Task: estimate the DFT-HSE06 result for HfTa2WO10 (P4mm) (+3.6% shear strain between [110] and [001]).
Answer: computed lowest direct bandgap 3.353 eV, E_strain 1.370 meV atom⁻¹ and tangential stress 0.870 GPa

Q: What does DFT (LDA) give for GaBP2 (P-4m2, No. 115) (+1% strain along the [001] axis, no transverse cell relaxation)?
A: The computed lowest direct bandgap is 0.708 eV.

Q: What does DFT-HSE06 give for CdZnSn2As4 (I-4) (at 3 GPa)?
A: The computed lowest direct bandgap is 0.685 eV.

Q: What does DD-RSH-CAM give for MgCd2STe2 (P3m1, No. 156)?
A: The computed lowest direct bandgap is 1.987 eV.

Q: What does DFT-HSE06 give for Ga6AlAsSb6 (Imm2, No. 44)?
A: The computed lowest direct bandgap is 0.896 eV.

Task: estimate the DSH result for zinc tungstate (ZnWO4) (I41/a, No. 88).
Answer: computed lowest direct bandgap 5.090 eV

Task: estimate the GFN1-xTB (tight binding) result for SiGe3 (R3m, No. 160) (+3% equibiaxial strain in (0001), other strain components zero) (remark: doubtful: the gap is so narrow that the bands may be crossed or inverted).
Answer: computed lowest direct bandgap 0.170 eV

Q: What does HISS give for KClF6 (R-3) (+2.25% uniaxial strain along [11-20], other dimensions held)?
A: The computed lowest direct bandgap is 4.898 eV.

Q: What does DFT-HSE06 give for CsBC (P63/mmc, No. 194)?
A: The computed lowest direct bandgap is 0.763 eV.

Task: estimate the DFT-PBEsol result for In5P3As2 (Imm2, No. 44).
Answer: computed lowest direct bandgap 0.145 eV
When In5P3As2 (alloy, F-43m) is measured, the band gap is 0.93 eV (film, 4 K, photoluminescence).

Task: estimate the HSEsol result for MgScNO (P4/mmm, No. 123).
Answer: computed lowest direct bandgap 1.882 eV

Task: estimate the DD-RSH-CAM result for Cs2SrHgCl6 (Fm-3m, No. 225).
Answer: computed lowest direct bandgap 6.185 eV

Task: estimate the DFT-HSE06 result for MgHgZn2Se4 (P3m1, No. 156).
Answer: computed lowest direct bandgap 1.346 eV and hole conductivity effective mass (directional harmonic mean) 0.340 m_e

Q: What does WC give for GaAl2PAs2 (P3m1, No. 156)?
A: The computed lowest direct bandgap is 1.289 eV.

Q: What does DFT-HSE06 give for KTlSeS (Ima2) (+0.75% uniaxial strain along [010])?
A: The computed lowest direct bandgap is 2.128 eV.

Task: estimate the DFT-HSE06 result for Zn5HgO6 (C2/m, No. 12).
Answer: computed lowest direct bandgap 1.286 eV

Task: estimate the r²SCAN+rVV10+SOC result for Tl2Pb2S3 (C2/m, No. 12) (+2% equibiaxial strain in (001), other strain components zero).
Answer: computed lowest direct bandgap 0.774 eV

Q: What does DFT-HSE06 give for Be3MgSeTe3 (R3m, No. 160) (under uniaxial strain of -1.6% in the [0001] direction)?
A: The computed lowest direct bandgap is 2.519 eV, the E_strain is 2.213 meV atom⁻¹ and the uniaxial stress (+ tensile, − compressive) is -1.888 GPa.

Task: estimate the PBEsol+D3(BJ) result for AgBS2 (C2/c, No. 15) (-3% equibiaxial strain in (001), other strain components zero).
Answer: computed lowest direct bandgap 1.673 eV

Q: What does evGW0@PBEsol give for 2H delafossite silver indium oxide?
A: The computed lowest direct bandgap is 2.375 eV.
When AgInO2 (3-layer polytype, R-3m) is measured, the smallest direct gap is 3.0 eV (powder, diffuse reflectance).

Task: estimate the DFT-HSE06 result for AlB2P3 (P3m1) (at 12 GPa).
Answer: computed lowest direct bandgap 1.982 eV

Q: What does CAM-B3LYP give for Ga2GeTe (I-42d) (+1% biaxial strain in the (001) plane)?
A: The computed lowest direct bandgap is 3.009 eV, the E_strain is 1.616 meV atom⁻¹ and the mean in-plane stress σ_∥ (positive = tensile) is 0.958 GPa.

Task: estimate the HISS result for Ga2B2P3Sb (R3m, No. 160) (lattice parameters set to Al2B2P3Sb values).
Answer: computed lowest direct bandgap 1.645 eV

Task: estimate the DD-RSH-CAM result for BaSrCdF6 (Imm2, No. 44).
Answer: computed lowest direct bandgap 10.76 eV

Task: estimate the GW (G0W0 from HSE06) result for KMg4Sb3 (R-3m, No. 166).
Answer: computed lowest direct bandgap 1.924 eV

Q: What does mTASK give for PbAt2 (P63mc, No. 186) (under uniaxial strain of -1.2% in the [11-20] direction)?
A: The computed lowest direct bandgap is 2.969 eV.

Task: estimate the r²SCANh result for RbCuSe (P-6m2).
Answer: computed lowest direct bandgap 1.178 eV

Q: What does DFT-HSE06 give for thiogallate-type cadmium aluminum selenide?
A: The computed lowest direct bandgap is 3.090 eV.
In the lab, CdAl2Se4 (I-4) shows a band gap of 3.08 eV (13 K, optical energy gap).

Task: estimate the r²SCAN+rVV10 result for spinel Zn2SnO4 (Fd-3m).
Answer: computed lowest direct bandgap 1.089 eV

Task: estimate the rev-vdW-DF2 result for PbCd3Se3Te (Pmm2, No. 25) (+3% equibiaxial strain in (010), other strain components zero).
Answer: computed lowest direct bandgap 1.442 eV

Task: estimate the r²SCANh result for B3N2P (Imm2, No. 44) (biaxial ε_∥ = +3.6%, (100) plane).
Answer: computed lowest direct bandgap 1.067 eV

Task: estimate the DD-PBE0 result for Li3MoO3F3 (R3) (+2% biaxial strain in the (0001) plane).
Answer: computed lowest direct bandgap 7.465 eV